{"compound": "NbMoSe4 (niobium molybdenum selenide)", "system": "2D sheet", "method": "DFT (PBEsol)", "work function [eV]": 5.5}
{"compound": "WSSe", "space_group": "P-6m2", "method": "optB86b-vdW", "computed smallest direct gap [eV]": 0.901, "experimental value": "WSSe (alloy, P63/mmc): optical gap = 1.77 eV (1 layer, micro-photoluminescence peak)"}